DFT results

Formula  Space group  Case  Method  Remark  Result  lab value
orthorhombic NbTaSc2O8  Immm  point defect N(O) (next to 2 Sc and 1 Ta), 12.5% N-doped  r²SCAN  -  total spin moment m_s of the cell 1 μB  -
monoclinic Cu5Se2O  P21/m  point defect P(Se), 1 of 8 replaced  LDA  -  D(E) averaged from about 0.4 eV below to about 0.4 eV above E_F 0.375 states/eV per atom  -
tetragonal InAu4Sc5  P4/mmm  (101) facet, 13.2 Å thin film  PBEsol  -  vacuum work function 3.75 eV  -
tetragonal In8CuAgNi2  P422  (110) facet, 4.6 Å thin film  r²SCAN  -  specific surface energy 0.67 J m⁻²  -
tetragonal Zn4Zr5Sc  P4/mmm  point defect Ga(Zn) (site 1 of 2), 1 of 16 replaced  PBEsol  doubtful: it relaxed to a cell whose proportions differ from the given one's by over 8%  D(E) averaged from about 0.4 eV below to about 0.4 eV above E_F 0.865 states/eV per atom  -
tetragonal Ga3ZnTi12  P4/mmm  -  HSE06  -  D(E) averaged from about 0.4 eV below to about 0.4 eV above E_F 0.777 states/eV per atom  -
LaAg3In2  P63/mmc  neutral La vacancy, 36-atom cell  vdW-DF2  doubtful  D(E) averaged from about 0.4 eV below to about 0.4 eV above E_F 0.467 states/eV per atom  -
rhombohedral NiPtHf2Si2  R3m  (11-20) facet, 6.3 Å thin film  r²SCAN  -  vacuum work function 4.16 eV  -
BaMgBiH  P4/nmm  (100) surface, 7.1 Å film  EV93  -  theoretical electronic band gap 0.66 eV  -
WMo2VSe8  P3m1  neutral W interstitial, 36-atom cell, from the pure elements  PET-OMat-S (machine-learned potential)  doubtful: it includes the strain energy of another functional's geometry  energy of formation 3.01 eV  -
NiAs-type zirconium monotelluride  P63/mmc  -  PET-OMat-S (machine-learned potential)  -  mean atomic volume 24.1 Å³/atom  volume 22.75 Å³/atom (diffraction)
Mn2NiO8  P-3  sheet, 3 layers  LDA  -  magnetization M 0.18 μB/atom  -
orthorhombic K2TeIBr3  Fmm2  -  PET-MAD-S 1.6 (machine-learned potential)  -  mean atomic volume 38.1 Å³/atom  -
tetragonal In4ScY3  P4/mmm  (110) facet, 7.7 Å thin film  r²SCAN  -  nearest-neighbor distance averaged over all atoms 3.175 Å; film thickness measured between the outermost atomic centers 5.551 Å; separation of the closest pair of atoms 3.018 Å  -
tetragonal ordered Hf0.4Zr0.6N  I4/mmm  -  r2SCAN+SOC  -  D(E) averaged from about 0.2 eV below to about 0.2 eV above E_F 0.315 states/eV per atom  -
cubic CuMgP  F-43m  point defect Cu(Mg)^0, 24-atom simulation cell  SCAN+rVV10  doubtful  total spin moment m_s of the cell 0.404 μB; highest spin magnetic moment among all atomic sites 0.030 μB  -
hexagonal Sc3YMg3  P63/m  -  HSE06  -  theoretical electronic band gap 0.00 eV  -
trigonal Pt2VS6  P-3m1  point defect Fe(V), 1 of 4 replaced  MACE-MPA-0 (machine-learned potential)  doubtful: it includes the strain energy of another functional's geometry  energy of substitution 1.63 eV  -
La4Ir3Ga  Pmm2  Fe substituting for Ir (site 2 of 3), 1 in 12  r²SCAN  -  a-axis length 4.200 Å; b lattice parameter 4.537 Å; lattice parameter c 10.68 Å; doped-site bond distance d_avg, averaged over the 9 nearest neighbours 3.043 Å; volume change per atom 2.038 %  -
orthorhombic Cu5Rh  Cmmm  (100) facet, 7.3 Å thin film  r2SCAN+SOC  doubtful: it includes the strain energy of another functional's geometry  specific surface energy 1.89 J m⁻²  -
trigonal In2AuPd  P-3m1  (10-10) facet, 7.3 Å thin film  r2SCAN+SOC  doubtful: it includes the strain energy of another functional's geometry  specific surface energy 0.76 J m⁻²  -
orthorhombic Al4NPAs2  Pmm2  point defect Al(i)^0, 32-atom simulation cell  r²SCAN  -  displacement d_max of the most displaced host atom 0.829 Å  -
PbFCl-type gadolinium oxychloride  -  (100) facet, 9.7 Å thin film  r²SCAN  -  highest spin magnetic moment among all atomic sites 6.924 μB  -
orthorhombic Cu3Nb4  Cmmm  -  r²SCAN  -  a-axis length 4.947 Å; b lattice parameter 8.560 Å; lattice parameter c 5.024 Å  -